Calculated properties

Within r2SCAN, BaSr2CaTa2O9 [P-3m1, trigonal] is found to have a formation energy of -3.30 eV per atom. Si7Ge9 [P3m1, trigonal] was studied in LDA, where its volume equals 20.7 Å³ per atom. Ba2TiPtO6 [Fm-3m, cubic] was studied in mBJ (remark: doubtful), where its hole mass (harmonic mean over directions) equals 2.367 m_e. LaRu2GeP [I4mm, tetragonal] was studied in SevenNet-0 (machine-learned potential), where its formation energy equals -0.92 eV per atom. Within SCAN+rVV10, CaMg2Se3 [Immm, orthorhombic] is found to have a volume of 22.2 Å³ per atom. Within evGW0@r2SCAN, La5YO9 [P3m1, trigonal] is found to have a calculated smallest direct gap of 5.765 eV. CdZn3SeTe2S [Pm] was studied in LDA, where its volume equals 24.6 Å³ per atom. TiZnIn2 [P4/mmm, tetragonal] was studied in TPSS (remark: doubtful: it includes the strain energy of another functional's geometry), where its formation energy equals -0.14 eV per atom. InGaAl3As5 [R3m] was studied in HISS, where its calculated band gap equals 1.64 eV. Mg2Zn3S4Te [R3m, rhombohedral] (+1.5% (0001) biaxial strain, out-of-plane dimension fixed) was studied in LDA, where its energy relative to the unstrained cell equals 4.456 meV/atom and its mean in-plane stress, positive in tension equals 2.092 GPa. Within HSE06, Hf2GeN [P63/mmc, hexagonal] (-1.2% biaxial strain parallel to (0001)) is found to have a volume of 15.0 Å³ per atom. Within HISS, Sc2CuO4 [P4/ncc, tetragonal] (remark: not the ground state) is found to have a magnetic moment of 0.14 μB per atom. ZrV5Ga2N2 [Amm2, orthorhombic] was studied in PET-OMat-S (machine-learned potential), where its shear modulus (Hill average) equals 76.22 GPa, its Young's modulus (Hill average) equals 197.4 GPa, its highest zone-centre vibration of the computed cell equals 616.2 cm⁻¹, its energy of mixing from Zr3GaN and V3GaN in the Cmcm structure equals 41.55 meV/atom, its Poisson's ratio (Hill average) equals 0.295 and its longitudinal speed of sound in a polycrystal equals 6.280 km/s. orthorhombic CuGeO3 [Pmma] (+1% biaxial strain in the (001) plane) was studied in MACE-MPA-0+D3(BJ) (machine-learned potential) (remark: not the ground state), where its energy relative to the unstrained cell equals 1.077 meV/atom and its mean in-plane stress, positive in tension equals 1.427 GPa. MgCd2Zn2O5 [R3m, rhombohedral] was studied in HSE06, where its calculated band gap equals 1.78 eV. W [P6/mmm, hexagonal] was studied in LDA, where its density of states within about 0.2 eV of the Fermi level equals 1.283 states/eV per atom and its mean Fermi velocity equals 3.815 10⁵ m/s. Within r2SCAN, Be2HgZnSe4 [Cm, monoclinic] (sheared by +5.4% between the [100] and [010] axes) is found to have a calculated band gap of 1.54 eV. Ti2FeB6 [R-3m, rhombohedral] was studied in HSE06, where its bulk modulus equals 251 GPa. Cr4SeS7 [Cm, monoclinic] was studied in HSEsol (remark: doubtful: a missing or small moment may come from starting with too little spin, or none), where its calculated band gap equals 0.73 eV. Within PBEsol, half-Heusler LiZnAs is found to have a volume of 16.9 Å³ per atom. Within BEEF-vdW, NbAgNi4 [F-43m, cubic] is found to have a formation energy of -0.12 eV per atom. CdPb2S3 [Immm, orthorhombic] was studied in r2SCAN, where its hole mass (harmonic mean over directions) equals 0.298 m_e. BaYZn3Ag [Cc] was studied in PBEsol, where its formation energy equals -0.21 eV per atom. Within r2SCAN+D3(BJ)-ATM, Ga3AlP2As2 [P3m1] is found to have a mean electronic relative permittivity of 9.489 and a long-wavelength refractive index (mean over directions) of 3.080. Within TASK, SrPbSe2 [P4/mmm] is found to have an electron effective mass of 0.19 electron masses. Within PET-OMAD-S (machine-learned potential), Sn4STe3 [R-3m] is found to have a formation energy of -0.33 eV per atom. Within r2SCAN+D3(BJ), Sr2HgMoO6 [I4/m, tetragonal] is found to have a lowest optical phonon at the zone centre (negative if imaginary) of -99.95 cm⁻¹, a mean electronic relative permittivity of 5.506 and a long-wavelength refractive index (mean over directions) of 2.347. Within MACE-MPA-0 (machine-learned potential), SnGe6C [P3m1] (+2.25% uniaxial strain along [0001]) is found to have an energy relative to the unstrained cell of 3.060 meV/atom and a uniaxial stress, positive in tension of 1.986 GPa. Measurements on CuAlS2 (I-42d) find a volume of 18.38 Å³/atom (diffraction). CuAlS2 [P3m1] was studied in HSEsol, where its volume equals 18.3 Å³ per atom. Within PBEsol, Rb2K2HgP2 [R-3m, rhombohedral] (remark: doubtful) is found to have a static dielectric constant of 8.4. As measured, SrCO3 (strontianite, Pnma) has a formation enthalpy of -1218.7 kJ/mol (298 K). Within revTPSS, SrCO3 [R3m, rhombohedral] (remark: doubtful: it includes the strain energy of another functional's geometry) is found to have a formation energy of -2.26 eV per atom. B7P2As3Sb2 [R3m] was studied in PET-MAD-S 1.6 (machine-learned potential), where its volume equals 14.3 Å³ per atom.